Simulation summary

NdPt3 in Pm-3m | r2SCAN | density of electronic states at εF 0.66 per eV per atom
ScMg2Ru in Immm | r2SCAN | unscreened Drude ħω_p 3.82 eV | lowest principal unscreened plasma frequency 2.85 eV | ħω of the lowest plasmon 12.83 eV | solar absorptance of an opaque sample 43 % | visible light transmission (VLT) through a 10 nm film 22 % | energy width ΔE of the hyperbolic window 0.00 eV
rhombohedral Ti₂Co₂Sn in R3̄m, #166 | r2SCAN | G 75.4 GPa | elastic modulus (E) 191 GPa | transverse contraction ratio 0.27 | D_calc 7.60 g/cm^3 | inverse volume compressibility 136 GPa | universal anisotropy index (5G_V/GR + KV/KR − 6) 0.68
orthorhombic Ca₃In₄Sn in Cmcm, #63 | r2SCAN | density of electronic states at εF 0.36 per eV per atom
NbVAl6 in P4/mmm | r2SCAN | K0 134 GPa
hexagonal InCr₃Te₃ in P6₃/m, #176 | r²SCAN shifted to the HSE06 gap | refractive index at 589 nm (E ⊥ c) 3.47 | refractive index at 589 nm for light polarized along c 3.49
hexagonal TaCoIr in P6₃/mmc, #194 | r2SCAN | magnetic moment per atom 0.00 μB per atom
rhombohedral Ta₆NbCo₆ in R3̄m, #166 | r2SCAN | saturation magnetic polarisation Js 0.076 T | spin polarization P at the Fermi energy -10 %
CsSnI4 in Cmcm | r²SCAN+rVV10 | Sn–I nearest-neighbor distance 2.82 angstrom | Cs–I nearest-neighbor distance 4.08 angstrom
CdP2 in I4122 | HSE06 | calculated band gap 1.37 eV [expt.: CdP2 (P43212): band gap 2.06 eV (single crystal, 300 K)]
Sr2TeS in P4/mmm | r²SCAN+rVV10 | enthalpy of formation -2.16 eV per atom
trigonal BeTe (beryllium telluride) in P3̄m1, #164 | r²SCAN shifted to the HSE06 gap + spin-orbit coupling | refractive index at 589 nm (E ⊥ c) 2.75 | refractive index at 589 nm for light polarized along c 2.69 [expt.: BeTe (F-43m): refractive index 2.65 (at 589 nm)]
rhombohedral Ag₇MgF₁₂ in R3̄, #148 | r2SCAN | enthalpy of formation -1.54 eV per atom
ScNbCo4 in F-43m | r2SCAN | cell volume per atom 13.2 Å³ per atom
trigonal NaLi₂AcBi₂ in P3̄m1, #164 | r²SCAN+rVV10 shifted to the HSE06 gap | RI (long-wavelength limit) 3.46 | ion-clamped dielectric constant 12.0 | real refractive index (589 nm) 4.28 | long-wavelength birefringence 0.001 | 589 nm birefringence 0.665 | photon energy at which the direct absorption coefficient reaches 1 μm⁻¹ 1.39 eV
monoclinic CaAl₂Si₃O₁₀·3H₂O in Cc, #9 | r2SCAN | E_above_hull 8 meV atom⁻¹ | cohesive energy (E_coh) 5.40 eV per atom | D_calc 2.29 g/cm^3 [expt.: density 2.26 g/cm³ (scolecite)]
rhombohedral Y₂ScNi₉ in R3̄m, #166 | r2SCAN | Y 4d partial density of states at the Fermi level per eV per Y atom 0.41 | Sc 3d partial density of states at the Fermi level per eV per Sc atom 0.52 | Ni 3d partial density of states at the Fermi level per eV per Ni atom 0.63
triclinic C₂₂H₁₂MnO₈ in P1̄, #2 | r²SCAN+rVV10 | electric field gradient Vzz at Mn -2.37 ×10²¹ V/m² | EFG asymmetry (Mn) 0.68 | magnitude of e²qQ/h at the Mn site 18.9 MHz | highest nuclear quadrupole resonance frequency of manganese 5.26 MHz
orthorhombic Hf₂Cu₂Sn in Cmmm, #65 | r2SCAN | average QTAIM atomic volume of Hf 15.5 Å^3 | average QTAIM atomic volume of Cu 15.8 Å^3 | average QTAIM atomic volume of Sn 25.1 Å^3
orthorhombic HfNi₅B₂ in Immm, #71 | r2SCAN | density of electronic states at εF 0.39 per eV per atom
hexagonal KPuO₂(CO₃) in P6₃/mmc, #194 | r2SCAN | unsigned on-site spin magnetic moment (Pu, w/ SOC) 2.33 Bohr magnetons
Ti4MnRh in P4/mmm | r2SCAN | D_calc 6.44 g/cm^3
monoclinic Ba₂CuAu₆Sn in C2/m, #12 | r2SCAN | magnitude of e²qQ/h at the Cu site 18.3 MHz | highest nuclear quadrupole resonance frequency of copper 9.21 MHz | electric field gradient Vzz at Sn 6.14 ×10²¹ V/m² | EFG asymmetry (Sn) 0.23
triclinic C₉H₅ClN₂OS in P1̄, #2 | r²SCAN+rVV10 | magnitude of e²qQ/h at the S site 42.3 MHz | highest nuclear quadrupole resonance frequency of sulfur 23.0 MHz | electric field gradient Vzz at Cl 34.9 ×10²¹ V/m² | EFG asymmetry (Cl) 0.08 | magnitude of e²qQ/h at the Cl site 69.0 MHz | highest nuclear quadrupole resonance frequency of chlorine 34.6 MHz